Simulation summary

GeSbV(100) surface (space group P4/nmm), film 9.0 angstroms in thickness by DFT-r2SCAN → electronic density of states near the Fermi level (within about 0.2 eV) 0.444 states/eV per atom, spin polarization around the Fermi energy -48.29 %, largest local magnetic moment (spin contribution) 1.727 μB
Cu2MgY2(100) surface (space group P4/mbm), film 7.6 angstroms in thickness by DFT-PBEsol (remark: doubtful) → electronic density of states near the Fermi level (within about 0.2 eV) 0.773 states/eV per atom
Ca2Cu2Ga (space group C2/c) by DFT-PBEsol → electronic density of states near the Fermi level (within about 0.2 eV) 0.590 states/eV per atom
Sr2PdZn (space group R3m) by DFT-r2SCAN → electronic density of states near the Fermi level (within about 0.2 eV) 0.584 states/eV per atom
C2FSc4(11-20) surface (space group R-3m), film 8.2 angstroms in thickness by DFT-r2SCAN → electronic density of states near the Fermi level (within about 0.2 eV) 0.628 states/eV per atom
Pt5Rh6Ta(010) surface (space group Cmmm), film 5.8 angstroms in thickness by DFT-r2SCAN → electronic density of states near the Fermi level (within about 0.2 eV) 1.387 states/eV per atom
Rh2YZn4(100) surface (space group P4_2/mnm), film 7.4 angstroms in thickness by BEEF-vdW (remark: doubtful) → electronic density of states near the Fermi level (within about 0.2 eV) 0.422 states/eV per atom
BaNiSnGe2 (space group I4mm) by DFT (LDA) → electronic density of states near the Fermi level (within about 0.2 eV) 0.400 states/eV per atom
Sc4AgZn (space group P4/mmm), (110) surface, 4.6 Å film by mBEEF → electronic density of states near the Fermi level (within about 0.2 eV) 1.047 states/eV per atom
AgLa2Si3 (space group P-6m2) by DFT-r2SCAN → electronic density of states near the Fermi level (within about 0.2 eV) 0.519 states/eV per atom
Pt4In, (100) film, about 9 Å thick ({310} on the underlying cubic axes), with Pd for the outermost Pt by DFT-PBEsol → electronic density of states near the Fermi level (within about 0.2 eV) 0.854 states/eV per atom
GaMgRu, (110) slab, t ≈ 14 Å, outermost Ga atoms replaced with Sn by HISS → electronic density of states near the Fermi level (within about 0.2 eV) 0.401 states/eV per atom
GeMn (space group P6/mmm) by DFT (LDA) → electronic density of states near the Fermi level (within about 0.2 eV) 0.500 states/eV per atom, spin polarization around the Fermi energy -22.70 %, largest local magnetic moment (spin contribution) 2.288 μB [lab value: GeMn (B20 cubic, P213): ordered moment 1.83 μB (for Mn, 10 K, neutron powder diffraction)]
Al4CuRh5 (space group P4/mmm) by DFT-HSE06 → electronic density of states near the Fermi level (within about 0.2 eV) 0.195 states/eV per atom
Fe4Ni3 (space group R3m) by DFT (LDA) → electronic density of states near the Fermi level (within about 0.2 eV) 1.076 states/eV per atom, spin polarization around the Fermi energy -50.09 %, largest local magnetic moment (spin contribution) 2.522 μB
BaPPd, (11-20) slab, about 8 Å thick, orientation given in the ordered crystal's axes, with strontium in place of the outermost barium by DFT-r2SCAN → electronic density of states near the Fermi level (within about 0.2 eV) 0.682 states/eV per atom
CuO2Sr (space group Cmcm) by r2SCAN+D3(BJ)-ATM → electronic density of states near the Fermi level (within about 0.2 eV) 0.167 states/eV per atom
CrPd4(110) surface (space group I4/m), film 8.6 angstroms in thickness by MVS (remark: not the ground state) → electronic density of states near the Fermi level (within about 0.2 eV) 1.278 states/eV per atom, spin polarization around the Fermi energy 76.36 %, largest local magnetic moment (spin contribution) 3.606 μB
BaCrS3 (space group P6_3/mmc) by DFT-PBEsol → electronic density of states near the Fermi level (within about 0.2 eV) 0.689 states/eV per atom, spin polarization around the Fermi energy 67.50 %, C11 82.69 GPa, C12 45.12 GPa, C13 29.15 GPa, C33 137.8 GPa
Al2HfIr(010) surface (space group Cmcm), film 14.3 angstroms in thickness by DFT-PBEsol → electronic density of states near the Fermi level (within about 0.2 eV) 0.415 states/eV per atom
Ni2PtRu (space group P4/mmm) by DFT-PBEsol → electronic density of states near the Fermi level (within about 0.2 eV) 1.115 states/eV per atom, G_Hill 124.9 GPa, VRH Young's modulus 325.4 GPa, C11 470.4 GPa, C12 159.3 GPa, C13 216.7 GPa
IrSnTe4(010) surface (space group C2/m), film 8.2 angstroms in thickness by DFT-r2SCAN → electronic density of states near the Fermi level (within about 0.2 eV) 0.503 states/eV per atom
Co3Ni (space group R-3m) by OFR2 → electronic density of states near the Fermi level (within about 0.2 eV) 1.039 states/eV per atom, avg. Fermi velocity v_F 3.138 10⁵ m/s, spin polarization around the Fermi energy -71.68 %, largest local magnetic moment (spin contribution) 1.720 μB
NbPtAu (space group Cmcm), (010) surface, 14.9 Å film by DFT-r2SCAN → electronic density of states near the Fermi level (within about 0.2 eV) 0.627 states/eV per atom